First-principles data

compound	space group	system	method	remark	result	measured
2H-niobium diselenide	No. 194	ε_biax = +3% in the (0001) plane	r²SCAN+D3(BJ)	-	ε_⊥ (normal to the (0001) plane) -1.567 %	-
TaRuCoMg	F-43m	-	HSE06 hybrid DFT	doubtful: it includes the strain energy of another functional's geometry	formation energy from the elements -0.26 eV atom⁻¹	-
InAu2Al	P4/mmm	-	HSE06 hybrid DFT	-	formation energy from the elements -0.18 eV atom⁻¹	-
Hf₂ZrNi	No. 123	-	r2SCAN meta-GGA	-	in-plane ρλ product 12.05 10⁻¹⁶ Ω m²; (ρλ)_c 11.91 10⁻¹⁶ Ω m²	-
TaFe₂Rh	No. 139	-	DFT (PBEsol)	-	bulk modulus K 208 GPa	-
ordered PbS₀.₂Se₀.₆Te₀.₂	No. 160	-	r2SCAN meta-GGA	without LO-TO splitting	highest optical phonon frequency at Γ 201 cm^-1	-
ordered InP₀.₂₅As₀.₂₅Sb₀.₅	No. 82	-	PET-MAD-S 1.6 (machine-learned potential)	-	min. optical phonon freq. at Γ (imag. as negative) 48.30 cm^-1; mean phonon thermal conductivity κ_ph at a temperature of 300 K 11.81 W/m·K; lattice thermal conductivity perpendicular to the c axis at 300 K 12.05 W/m·K; lattice thermal conductivity in the c direction at 300 K 11.33 W/m·K; directionally averaged lattice thermal conductivity at 300 K without isotope scattering 11.84 W/m·K	-
LaTiNO₂	No. 24	-	r2SCAN meta-GGA	without LO-TO splitting	highest optical phonon frequency at Γ 859 cm^-1	-
Zn3SeTe2	Imm2	-	DFT (PBEsol)	doubtful	orientationally averaged electronic relative permittivity ε_r,∞ 8.646; mean phonon thermal conductivity κ_ph at a temperature of 300 K 11.58 W/m·K; directionally averaged lattice thermal conductivity at 300 K without isotope scattering 11.98 W/m·K; mean long-wavelength refractive index 2.941	-
Sr2AgZn	Fm-3m	-	r2SCAN meta-GGA	-	cell length a 7.783 Å; density ρ 4.911 g/cm³; average nearest-neighbor distance ⟨d_NN⟩ 3.370 Å	-
Cd4STe3	Pmn21	-	SevenNet-l3i5 (machine-learned potential)	-	cell volume per atom 33.7 Å^3/atom	-
LaInGe	No. 12	-	r2SCAN meta-GGA	-	avg. NN distance at the La site (12 neighbors) 3.443 Å	-
cubic diamond (carbon)	-	under uniaxial strain of -0.5% in the [110] direction	AIREBO (force field)	-	cell volume per atom 5.6 Å^3/atom	unstrained C (Fd-3m): volume 5.67 Å³/atom (303 K, diffraction)
boron nitride (BN)	No. 187	-	HSE06+BSE	-	exciton binding energy (lowest direct state) 0.684 eV; excitation energy of the lowest-lying bright excitonic state 5.118 eV; real part of the complex refractive index at 589 nm with excitonic effects 2.180	BN (4-coordinated): refractive index 2.117 (at 589 nm); BN (hBN, P63/mmc): exciton binding energy 149 meV (single crystal, optical absorption and cathodoluminescence)
Cu₂MgSnSSe₃	No. 8	fixed Cu₂CdSnSSe₃ cell	r2SCAN meta-GGA	-	average nearest-neighbor distance ⟨d_NN⟩ 2.402 Å; avg. NN distance at the Mg site (4 neighbors) 2.576 Å	-
ThCdNAs	R-3m	-	r2SCAN meta-GGA	-	formation energy from the elements -1.25 eV atom⁻¹	-